Q: What does PET-MAD-S 1.6 (machine-learned potential) give for CdF6Pb (R-3) (biaxial ε∥ = +1.5%, (0001) plane) (remark: without LO-TO splitting)?
A: The ω_max(Γ) is 548 cm-1.

Q: What does r²SCAN give for Ga2In2PSb3 (P3m1) (uniaxially strained by +0.8% along [0001]) (remark: without LO-TO splitting)?
A: The ω_max(Γ) is 309 cm-1.

Task: estimate the HSE06+D3(BJ) result for ZrPb2S5Se (P3m1).
Answer: formation energy per atom -0.67 eV/atom

Q: What does GGA-PBEsol give for pentacopper silicide (R32)?
A: The resistivity ρ at 300 K is 7.5 μΩ·cm.

Task: estimate the HSE06+BSE result for ordered Hf0.25Zr0.75O2 (Pmm2).
Answer: EB of the lowest-lying direct exciton 1.087 eV, excitation energy of the lowest-lying bright excitonic state 5.005 eV and n_BSE(589 nm) 1.813

Q: What does LDA give for GaGeO3 (P-31m) (remark: doubtful: it includes the strain energy of another functional's geometry)?
A: The formation energy per atom is -1.95 eV/atom.

Task: estimate the HSE06 result for GeSi2 (Imma) (-1% biaxial strain in the (001) plane).
Answer: calculated electronic band gap 0.93 eV

Q: What does GGA-PBEsol give for HgMgS4Zn2 (R3m)?
A: The mean atomic volume is 21.5 A^3/atom.

Q: What does r²SCAN+D4 give for AuNaRbSb (Ama2)?
A: The hole effective mass mh* harmonically averaged over directions is 0.624 m0.

Task: estimate the r²SCAN result for Ge5SSeTe3 (Cm) (biaxial ε∥ = +2%, (001) plane).
Answer: mean atomic volume 26.6 A^3/atom

Q: What does PET-MAD-S 1.6 (machine-learned potential) give for ordered Sc0.5Ga0.5N (P3m1) (uniaxially strained by -1.5% along [1-100])?
A: The strain energy is 1.639 meV atom⁻¹ and the applied uniaxial stress (σ > 0 for tension) is -2.677 GPa.

Task: estimate the TASK result for Cd6MgS7 (R3m).
Answer: electron band mass 0.24 m0

Task: estimate the HSE06+D3(BJ) result for PtTe (R-3m) (biaxial ε∥ = -0.8%, (0001) plane).
Answer: mean atomic volume 21.1 A^3/atom
In the lab, unstrained PtTe (R-3m) shows a volume of 22.65 Å³/atom (diffraction).

Q: What does rev-vdW-DF2 give for Pb3GeO8 (R-3) (on the lattice of Sn3GeO8) (remark: doubtful: the gap is so narrow that the bands may be crossed or inverted)?
A: The calculated electronic band gap is 0.03 eV.

Task: estimate the GGA-PBEsol result for Ag2AlGaO4 (P-6m2) (superlattice, 2/2 stacking) (remark: doubtful).
Answer: hole effective mass mh* harmonically averaged over directions 1.173 m0

Task: estimate the GGA-PBEsol result for LiCuIn2Te4 (I-42m).
Answer: C13 30.94 GPa, C33 48.78 GPa, C44 21.16 GPa, ν_VRH 0.320, speed of sound (longitudinal, polycrystalline) 3.252 km s⁻¹ and transverse sound velocity vt of the polycrystalline aggregate 1.673 km s⁻¹

Task: estimate the HSE12s result for CaNiSi2Zn (I-4m2).
Answer: minimum optical phonon frequency ω_min at the Γ point (imaginary modes negative) 114.7 cm-1

Q: What does HSE06 give for AgCuO3SV (P1)?
A: The calculated electronic band gap is 0.00 eV.

Task: estimate the LDA result for B2 TiCo (Pm-3m) (+1% biaxial strain in the (110) plane).
Answer: magnetic moment per atom 0.00 Bohr magnetons per atom

Q: What does optB88-vdW give for AlBaGaSe4 (P4/nbm)?
A: The Γ-point frequency of the computational cell's topmost phonon branch is 378.2 cm-1.

Task: estimate the GGA-PBEsol result for Sb2Te5 (Fdd2).
Answer: crystallographic density Dx 5.433 g/cm³, mean nearest-neighbor separation 2.778 angstrom, a-axis length 11.73 angstrom, lattice parameter b 26.43 angstrom and Sb-site bond length averaged over the 3 nearest neighbours 2.860 angstrom

Task: estimate the GGA-PBEsol result for SnGeSTe (R3m) (+2.4% biaxial strain in the (0001) plane, other dimensions held).
Answer: calculated electronic band gap 0.26 eV

Q: What does HSEsol give for Au2LaSn2 (I4/mmm) (with the lattice vectors of LaAu2Ge2)?
A: The calculated electronic band gap is 0.00 eV.

Task: estimate the r²SCAN+rVV10 result for TiNbNi2Zn2 (P-3m1) (-1% uniaxial strain along [1-100]).
Answer: mean density of states in a window of roughly ±0.2 eV centred on EF 0.411 states/eV per atom, strain energy 1.086 meV atom⁻¹ and applied uniaxial stress (σ > 0 for tension) -2.570 GPa